Calculated properties

MACE-MPA-0 (machine-learned potential) gives BaCa3Ni6Cu2 (R3m, rhombohedral) a lowest zone-center optical phonon frequency (negative if imaginary) of 67.83 cm^-1. r²SCAN+D3(BJ) predicts that CIP (Pmmn) has a volume of 32.4 Å^3/atom. r²SCAN+D3(BJ)-ATM predicts that C3H5N9 (P-1, triclinic) (at 1.5 gigapascals) (remark: doubtful) has a directionally averaged hole effective mass (harmonic mean) of 4.786 m0. r2SCAN predicts that MoP2 (Cmc21) (-0.75% uniaxial strain along [100]) has a D(E) averaged from about 0.2 eV below to about 0.2 eV above E_F of 0.153 states/eV per atom, an elastic strain energy of 0.720 meV atom⁻¹ and a σ (uniaxial, tension positive) of -2.124 GPa. r²SCAN+SOC predicts that PdPt3In4 (Im-3m, cubic) (+1.5% uniaxial deformation along [110], cell otherwise fixed) has a D(E) averaged from about 0.2 eV below to about 0.2 eV above E_F of 0.332 states/eV per atom. TASK predicts that Hg3GeS2Se2 (Cmmm, orthorhombic) has a D(E) averaged from about 0.2 eV below to about 0.2 eV above E_F of 0.205 states/eV per atom. LDA predicts that Ga5Al3TeSe7 (P3m1, trigonal) (ε_biax = -2.25% in the (0001) plane, all other strains zero) (remark: doubtful: the gap is so narrow that the bands may be inverted) has a directionally averaged hole effective mass (harmonic mean) of 0.255 m0. HSE06 predicts that FePtNi3 (Imm2, orthorhombic) (remark: doubtful: it includes the strain energy of another functional's geometry) has a formation energy of -0.21 eV/atom. HSE06 gives InGa3P2Sb2 (I-4m2) (remark: doubtful: it includes the strain energy of another functional's geometry) an energy relative to the ordered Cmm2 structure of 13.70 meV atom⁻¹. HSE06 gives W6CoPtNi4 (Amm2, orthorhombic) (biaxially strained by -1.5% in the (100) plane) a calculated VBM–CBM gap of 0.00 eV. r2SCAN gives rhombohedral Lu6MoO12 (R-3, rhombohedral) (remark: doubtful) an electron effective mass of 2.98 m0. PBEsol gives RhAu8 (I4/mmm, tetragonal) a D(E) averaged from about 0.2 eV below to about 0.2 eV above E_F of 0.507 states/eV per atom. optPBE-vdW gives HfMoSi (P-62m, hexagonal) a D(E) averaged from about 0.2 eV below to about 0.2 eV above E_F of 1.063 states/eV per atom. r2SCAN gives Sc5IrIn4 (P4/mmm, tetragonal) (biaxially strained by +1% in the (001) plane) a D(E) averaged from about 0.2 eV below to about 0.2 eV above E_F of 0.704 states/eV per atom, an elastic strain energy of 0.470 meV atom⁻¹ and an average in-plane normal stress (+ tensile, − compressive) of 0.725 GPa. PBEsol predicts that Mg2Hf2Sc (I4/mmm, tetragonal) has a volume of 21.6 Å^3/atom. DD-PBE0 predicts that ordered AlSb0.5P0.5 (I-42d, tetragonal) (at 1 gigapascals) has a calculated VBM–CBM gap of 1.22 eV. r2SCAN predicts that MgTiGe2O7 (C2, monoclinic) has a formation energy of -2.48 eV/atom. LDA gives Au3Te6BrCl2 (P1, triclinic) (remark: doubtful: it includes the strain energy of another functional's geometry) a formation energy of -0.22 eV/atom. r2SCAN predicts that TaTiCo2 (P21/m, monoclinic) has a formation energy of -0.20 eV/atom. HISS gives ZrTi2Nb6 (C2/m, monoclinic) a calculated VBM–CBM gap of 0.00 eV. PBEsol gives K5CuO2Te (P4/mmm) a calculated VBM–CBM gap of 1.12 eV. r2SCAN gives CrC (Fm-3m, cubic) a D(E) averaged from about 0.2 eV below to about 0.2 eV above E_F of 0.464 states/eV per atom, a Fermi velocity averaged over the Fermi surface of 2.606 10⁵ m/s, a spin polarization near the Fermi level of 75.24 % and a highest spin moment of any atom of 2.201 μB. PET-OMat-S (machine-learned potential) predicts that AgCu2Sn4 (C2/m, monoclinic) has a Voigt–Reuss–Hill shear modulus of 10.04 GPa, an E_VRH of 28.47 GPa, a Poisson's ratio (Hill) of 0.418, a longitudinal sound velocity v_l (polycrystalline) of 3.024 km/s, a polycrystalline transverse sound velocity of 1.136 km/s and a θ_D from the mean sound velocity of 137.7 K. rVV10 gives C46H54Si2 (P-1, triclinic) a lattice parameter a of 7.934 angstrom, a b-axis lattice constant of 8.352 angstrom, a length of lattice vector c of 16.11 angstrom, a mass per unit volume of 1.179 g/cc, an average nearest-neighbor distance of 1.155 angstrom and a shortest Si–neighbor distance in the first coordination shell of 1.838 angstrom. When it is measured, a = 8.032, b = 8.431, c = 16.362 Å (single crystal, 123 K, single-crystal X-ray diffraction, on the paper's own axes).